formula & symmetry & case & theory & remark & result & experiment \\
\hline
IrNiCu & P3m1 & on the lattice of CoNiCu & DFT-LDA & - & total magnetic moment per atom 0.00 μB per atom & - \\
V$_{4}$FeMo$_{3}$ & Fmmm, orthorhombic & - & r²SCAN & - & volume per atom 13.7 A^3/atom & - \\
BiAlO$_{3}$ & P4mm, tetragonal & under an applied pressure of 5 GPa & HSE06+BSE & - & n(589 nm) with excitonic effects 2.603 & - \\
magnesium metasilicate & R32, rhombohedral & - & r²SCAN & - & volume per atom 8.6 A^3/atom & MgSiO3 (Pbca): volume 10.39 Å³/atom (diffraction) \\
Pt8Pd3Au & C2/m & - & r²SCAN & - & v$_{L}$ (polycrystal) 4.075 km/s; shear sound speed (polycrystalline) 1.712 km/s; θ$_{D}$ from the mean sound velocity 232.0 K & - \\
Na2Li2CaP2 & R-3m & -0.8% uniaxial strain along [1-100] & r²SCAN & without LO-TO splitting & highest Γ-point phonon frequency 419 cm⁻¹ & - \\
MgZn4SeTe4 & R3m & at 1 GPa & HSE & - & theoretical band gap 1.76 eV & - \\
Cs$_{2}$LiAlCl$_{6}$ & Fm-3m, cubic & - & TASK & - & effective mass of electrons 0.62 m0 & - \\
BaCd$_{2}$S$_{3}$ & Immm, orthorhombic & - & N12 & - & lowest optical phonon frequency at Γ (imaginary shown as negative) -134.5 cm⁻¹ & - \\
Hf$_{2}$TaC$_{2}$ & R-3m, rhombohedral & using the Hf$_{2}$ZrC$_{2}$ cell parameters & r2SCAN-L & - & average DOS within approximately ±0.2 eV of the Fermi level 0.682 states/eV per atom & - \\
Ti$_{3}$Ta$_{2}$NbCu$_{3}$Ru$_{3}$ & Cmm2, orthorhombic & - & r²SCAN & - & lowest optical phonon frequency at Γ (imaginary shown as negative) 63.74 cm⁻¹ & - \\
Hg$_{3}$STe$_{2}$ & P3m1, trigonal & - & PET-OMat-S (machine-learned potential) & - & E$_{form}$ -0.12 eV per atom & - \\
cubic dicalcium stannide & Fm-3m, cubic & - & HSE & - & theoretical band gap 1.06 eV & Ca2Sn (Pnma): band gap 0.9 eV (298 K) \\
InSbF$_{6}$ & C2/m, monoclinic & - & GGA-PBEsol & doubtful & harmonic average of the effective mass of holes over crystal directions 1.154 m0 & - \\
NbSnS2Se2 & P-3m1 & - & vdW-DF2 & - & average DOS within approximately ±0.2 eV of the Fermi level 0.498 states/eV per atom & - \\
In$_{7}$N$_{2}$P$_{4}$As & R3m, rhombohedral & uniaxial ε_[11-20] = -2.25%, ε$_{⊥}$ = 0 & r²SCAN & - & mean nearest-neighbour distance 2.380 Å; min. P–1NN distance 2.483 Å; distance from phosphorus to the furthest atom in its first coordination sphere 2.538 Å & - \\
CsPbBr$_{2}$Cl & Cmc2$_{1}$, orthorhombic & - & r2SCAN+SOC & - & E$_{form}$ -1.60 eV per atom & - \\
H$_{6}$O$_{2}$ICl & R3m, rhombohedral & - & HSE06+D3 & doubtful: two programs disagree under rVV10 & length of lattice vector c 20.40 Å & - \\
2H-carborundum & P6$_{3}$mc, hexagonal & - & SevenNet-0 (machine-learned potential) & - & volume per atom 10.5 A^3/atom & volume 10.34 Å³/atom (diffraction) \\
Ag$_{2}$HgGeS$_{3}$Se & Cm, monoclinic & - & GGA-PBEsol & - & lowest optical phonon frequency at Γ (imaginary shown as negative) 21.39 cm⁻¹ & - \\
CaMgSe$_{2}$ & P4/mmm, tetragonal & - & GGA-PBEsol & - & E$_{form}$ -1.60 eV per atom & - \\
W$_{3}$VCN & Imm2, orthorhombic & under biaxial strain of -3% in the (010) plane & HSE & - & theoretical band gap 0.00 eV & - \\
Ca$_{3}$ZnO$_{4}$ & Pm, monoclinic & - & r2SCAN+D3(BJ)-ATM & - & volume per atom 15.0 A^3/atom & - \\
Sn5S2Se3 & I4/mmm & - & DFT-LDA & - & volume per atom 24.6 A^3/atom & - \\